Computed values

α-W, -1% (001) biaxial strain; spline MEAM (force field); E(ε) − E(0) 5.932 meV atom⁻¹; mean in-plane stress σ∥ (positive = tensile) -5.965 GPa
AgNiPCl (R3m); DFT (LDA); atomic volume 15.8 Å3/atom
WC-type NbN, under uniaxial strain of +1% in the [1-100] direction; PET-MAD-S 1.6 (machine-learned potential); E(ε) − E(0) 1.449 meV atom⁻¹; tension-positive uniaxial stress 4.247 GPa
Ba1 Sb2 (#191); r2SCAN+D3(BJ); atomic volume 36.0 Å3/atom [experimental value: Ba1 Sb2 (P21/m): volume = 34.73 Å³/atom (293 K, diffraction)]
t-ZrO2, under uniaxial strain of +1% in the [110] direction; PET-OMat-S (machine-learned potential); E(ε) − E(0) 1.352 meV atom⁻¹; tension-positive uniaxial stress 3.782 GPa
face-centered cubic Al; WC (remark: doubtful: it includes the strain energy of another functional's geometry); ΔE vs. HCP -33.55 meV atom⁻¹
Fe8 Hf3 W1 (#156); SCAN; total magnetic moment per atom 1.32 μB/atom
TaVSe5 (I4mm), at 1.5 GPa; DFT-PBE; density of states N(E) averaged over approximately EF ± 0.2 eV 0.625 states/eV per atom; degree of spin polarisation around EF 18.05 %; maximum atom-resolved spin moment 0.492 Bohr magnetons
LaAgPbSb (P4/nmm), +3% biaxial strain in the (110) plane; DFT-PBE; out-of-plane strain ε⊥ for the (110) orientation -2.204 %
Pb6SeTe5 (P-3m1), +2% uniaxial strain along [11-20], other dimensions held; DFT-r2SCAN; E(ε) − E(0) 3.159 meV atom⁻¹; tension-positive uniaxial stress 1.464 GPa
InAl2P3 (P3m1), -1% uniaxial strain along [1-100]; GFN1-xTB (tight binding); E(ε) − E(0) 0.607 meV atom⁻¹; tension-positive uniaxial stress -0.848 GPa
In4GaAsSb4 (R-3m), at 0.5 GPa; DFT-r2SCAN; density of states N(E) averaged over approximately EF ± 0.2 eV 0.579 states/eV per atom
antifluorite Mg2Ge (#225); vdW-DF-cx (remark: without LO-TO splitting); highest-frequency Γ mode without LO–TO splitting 265 1/cm
TaMoS4, sheet, +0.5% uniaxial strain in its plane, at right angles to a shortest lattice vector; DFT-PBE; workfunction 5.97 eV
Ge1 N2 Zn1 (#160); mBJ (remark: doubtful: the gap is so narrow that the bands may be inverted); hole effective mass (harmonic mean over directions) 0.354 mₑ
Li2 Mg1 Mn3 O8 (#166), under uniaxial strain of +1.2% in the [0001] direction; DFT-PBEsol; unit-cell edge length a 5.695 Å; c 14.68 Å; mass density 4.000 g/cm3; mean nearest-neighbour (NN) spacing 1.911 Å; d_min(Mn–first shell) 1.891 Å; distance from Mn to its farthest first-shell neighbor 1.933 Å
La1 Pt1 Sb1 (#216); DFT-PBEsol (remark: without LO-TO splitting); highest-frequency Γ mode without LO–TO splitting 155 1/cm
Cl6 Cr1 V1, isolated sheet; DFT-PBEsol; workfunction 5.80 eV
zinc-blende AlP (F-43m), -1.6% biaxial strain in the (001) plane; PET-OMat-S (machine-learned potential) (remark: without LO-TO splitting); highest-frequency Γ mode without LO–TO splitting 439 1/cm [experimental value: unstrained AlP (F-43m): zone-centre TO phonon = 54.6 meV (300 K)]
Ga4Te2SeS (Cm); PET-OMAD-S+D3(BJ) (machine-learned potential); Hill shear modulus 21.52 GPa; isotropic Young's modulus in the Voigt–Reuss–Hill (VRH) scheme 53.81 GPa; νH 0.251; isotropic aggregate VP 3.459 km/s; shear sound speed (polycrystalline) 1.996 km/s; Debye temperature (elastic) 226.2 K
Ag1 Co1 P4 (#14); HSE03; theoretical band-gap energy 0.00 eV
1T-HfS2; DFT-r2SCAN; electron effective mass 0.59 mₑ
Ag5InAsO6 (P312), +1.5% biaxial strain in the (0001) plane; SevenNet-0 (machine-learned potential); E(ε) − E(0) 3.434 meV atom⁻¹; mean in-plane stress σ∥ (positive = tensile) 2.528 GPa
Ga1 In1 Se2 (#160), +1% (0001) biaxial strain; PBE+D3(BJ); unit-cell edge length a 3.932 Å; c 24.18 Å; mass density 5.270 g/cm3; mean nearest-neighbour (NN) spacing 2.578 Å; d_min(In–first shell) 2.618 Å; distance from In to its farthest first-shell neighbor 2.635 Å